Simulation summary

r2SCAN+U run on VCrO3 (R3c), T = 300 K finished: κ_L = 29 W m-1 K-1, monoisotopic lattice thermal conductivity = 29 W m-1 K-1, phonon thermal conductivity κ_ph in grains of size 100 nm = 16 W m-1 K-1, phonon thermal diffusivity = 9.5 mm²/s, C_V = 3.06 MJ/(m³ K), heat-capacity-weighted mean anharmonic linewidth relative to frequency (%) = 0.74
r2SCAN+rVV10 run on BiLaS3 (P21/m), T = 300 K finished: κ_L = 2.0 W m-1 K-1, monoisotopic lattice thermal conductivity = 2.0 W m-1 K-1, phonon thermal conductivity κ_ph in grains of size 100 nm = 1.5 W m-1 K-1, phonon thermal diffusivity = 1.3 mm²/s, C_V = 1.51 MJ/(m³ K), heat-capacity-weighted mean anharmonic linewidth relative to frequency (%) = 3.5
r2SCAN+rVV10 run on SnZnSbAs (Cc), T = 600 K finished: κ_L = 5.4 W m-1 K-1, monoisotopic lattice thermal conductivity = 5.5 W m-1 K-1, phonon thermal conductivity κ_ph in grains of size 100 nm = 2.8 W m-1 K-1, phonon thermal diffusivity = 3.7 mm²/s, C_V = 1.47 MJ/(m³ K), heat-capacity-weighted mean anharmonic linewidth relative to frequency (%) = 2.5
r2SCAN+U run on MnO2 (I4/m), T = 300 K finished: κ_L = 62 W m-1 K-1, monoisotopic lattice thermal conductivity = 62 W m-1 K-1, phonon thermal conductivity κ_ph in grains of size 100 nm = 26 W m-1 K-1, phonon thermal diffusivity = 25 mm²/s, C_V = 2.51 MJ/(m³ K), heat-capacity-weighted mean anharmonic linewidth relative to frequency (%) = 0.43; vs lab value: thermal conductivity = 0.65 W/(m K) (α, 300 K, n-type, hydrothermally synthesized sample)
r2SCAN+U run on BaFe2P2O8 (P1), T = 600 K finished: κ_L = 1.7 W m-1 K-1, monoisotopic lattice thermal conductivity = 1.7 W m-1 K-1, phonon thermal conductivity κ_ph in grains of size 100 nm = 1.6 W m-1 K-1, phonon thermal diffusivity = 0.59 mm²/s, C_V = 2.94 MJ/(m³ K), heat-capacity-weighted mean anharmonic linewidth relative to frequency (%) = 5.0
DFT-r2SCAN run on UAg2Tl2S4 (C2/m), T = 300 K finished: κ_L = 0.49 W m-1 K-1, monoisotopic lattice thermal conductivity = 0.49 W m-1 K-1, phonon thermal conductivity κ_ph in grains of size 100 nm = 0.45 W m-1 K-1, phonon thermal diffusivity = 0.30 mm²/s, C_V = 1.61 MJ/(m³ K), heat-capacity-weighted mean anharmonic linewidth relative to frequency (%) = 6.8
DFT-r2SCAN run on La2O2(CN2) (P-3m1), at 300 K finished: lattice contribution to the thermal conductivity parallel to a = 8.9 W m-1 K-1, LTC along the b-axis = 8.9 W m-1 K-1, κ_lat (c axis) = 3.8 W m-1 K-1
r2SCAN+U run on Ni3Ca2O8 (C2/m), T = 600 K finished: lattice contribution to the thermal conductivity parallel to a = 6.9 W m-1 K-1, LTC along the b-axis = 9.8 W m-1 K-1, κ_lat (c axis) = 11 W m-1 K-1
DFT-r2SCAN run on Sc4BCl6 (Pbam), at 300 K (remark: metallic, and in good metals electrons carry most of the heat; the lattice part leaves out scattering by electrons, so may be too high) finished: κ_L = 4.6 W m-1 K-1, monoisotopic lattice thermal conductivity = 4.8 W m-1 K-1, phonon thermal conductivity κ_ph in grains of size 100 nm = 3.3 W m-1 K-1, phonon thermal diffusivity = 3.0 mm²/s, C_V = 1.55 MJ/(m³ K), heat-capacity-weighted mean anharmonic linewidth relative to frequency (%) = 1.1
r2SCAN+rVV10 run on CaBa3Se4 (Cmmm), T = 300 K finished: lattice contribution to the thermal conductivity parallel to a = 3.5 W m-1 K-1, LTC along the b-axis = 3.1 W m-1 K-1, κ_lat (c axis) = 3.8 W m-1 K-1
r2SCAN+U run on Cr2O3 (R-3c), at 300 K finished: κ_L = 56 W m-1 K-1, monoisotopic lattice thermal conductivity = 57 W m-1 K-1, phonon thermal conductivity κ_ph in grains of size 100 nm = 25 W m-1 K-1, phonon thermal diffusivity = 19 mm²/s, C_V = 3.01 MJ/(m³ K), heat-capacity-weighted mean anharmonic linewidth relative to frequency (%) = 0.46; vs lab value: thermal conductivity = 16 W/(m K) (300 K)
DFT-r2SCAN run on Al3O4F (Cc), T = 300 K finished: lattice contribution to the thermal conductivity parallel to a = 11 W m-1 K-1, LTC along the b-axis = 13 W m-1 K-1, κ_lat (c axis) = 14 W m-1 K-1
DFT-r2SCAN run on Al4SrBaO8 (Imm2), T = 300 K finished: lattice contribution to the thermal conductivity parallel to a = 3.7 W m-1 K-1, LTC along the b-axis = 3.8 W m-1 K-1, κ_lat (c axis) = 3.7 W m-1 K-1
r2SCAN+U run on InFeMgO4 (Imma), T = 300 K finished: κ_L = 20 W m-1 K-1, monoisotopic lattice thermal conductivity = 20 W m-1 K-1, phonon thermal conductivity κ_ph in grains of size 100 nm = 8.6 W m-1 K-1, phonon thermal diffusivity = 7.1 mm²/s, C_V = 2.76 MJ/(m³ K), heat-capacity-weighted mean anharmonic linewidth relative to frequency (%) = 1.1
DFT-r2SCAN run on Cd2P3Cl (C2/c), T = 300 K finished: κ_L = 1.8 W m-1 K-1, monoisotopic lattice thermal conductivity = 1.8 W m-1 K-1, phonon thermal conductivity κ_ph in grains of size 100 nm = 1.3 W m-1 K-1, phonon thermal diffusivity = 1.1 mm²/s, C_V = 1.64 MJ/(m³ K), heat-capacity-weighted mean anharmonic linewidth relative to frequency (%) = 3.2
r2SCAN+U run on Al2MnO4 (Imma), T = 600 K finished: lattice contribution to the thermal conductivity parallel to a = 7.0 W m-1 K-1, LTC along the b-axis = 7.1 W m-1 K-1, κ_lat (c axis) = 7.1 W m-1 K-1